Calculated properties

Au1 Ir2 Y3 (No. 123) by r²SCAN -> formation energy -0.90 eV per atom
Th2BeSiC (P21/m) by r²SCAN -> formation energy -0.59 eV per atom
Ag1 Ca1 Cl6 Mn1 (No. 163) by r2SCAN+U -> formation energy -1.59 eV per atom
Cr3SiB4 (Pmmm) by r²SCAN -> formation energy -0.32 eV per atom
Al16 Pd9 Sr2 (No. 71) by r²SCAN -> formation energy -0.74 eV per atom
Bi1 Ca4 I1 Te2 (No. 139) by r2SCAN+rVV10 -> formation energy -1.64 eV per atom
CuMg7O8 (P4/mmm) by r²SCAN -> formation energy -2.67 eV per atom
Ir1 Ni2 Ru2 (No. 11) by r²SCAN -> formation energy 0.06 eV per atom
Ba7In4Ge9 (Fmm2) by r²SCAN -> formation energy -0.59 eV per atom
Cu2NiAsS4 (I-42m) by r²SCAN -> formation energy -0.27 eV per atom
C13H14N2O6 (No. 1) by r2SCAN+rVV10 -> formation energy -0.32 eV per atom
Mo1 Ti2 (No. 12) by r²SCAN -> formation energy -0.04 eV per atom
Cu2NiSn (P4/mmm) by r²SCAN -> formation energy 0.00 eV per atom [experimental value: Cu2NiSn (alloy, Fm-3m): formation enthalpy = -56.39 kJ/mol (298 K, tin solution drop calorimetry)]
Ag4NiF6 (P4/mnc) by r2SCAN+U -> formation energy -1.44 eV per atom
Ta1 V3 W4 (No. 47) by r²SCAN -> formation energy -0.06 eV per atom
Au1 Bi2 In8 (No. 12) by r²SCAN -> formation energy -0.04 eV per atom
Ag5 S6 Sb1 (No. 12) by r²SCAN -> formation energy -0.13 eV per atom
F8 K1 Pu2 (No. 12) by r²SCAN -> formation energy -3.91 eV per atom
Al4 Ir3 Pt1 Y2 (No. 115) by r²SCAN -> formation energy -1.03 eV per atom
Mg3 Rh4 Si1 (No. 166) by r²SCAN -> formation energy -0.70 eV per atom
Cs1 Cu3 S2 (No. 164) by r2SCAN+rVV10 -> formation energy -0.59 eV per atom
Ag2PbAuCl6 (P-1) by r2SCAN+rVV10 -> formation energy -0.76 eV per atom
Ba3AuI2 (C2/m) by r2SCAN+rVV10 -> formation energy -1.32 eV per atom
Sr2MnGaSe5 (Cmc21) by r2SCAN+rVV10 -> formation energy -1.43 eV per atom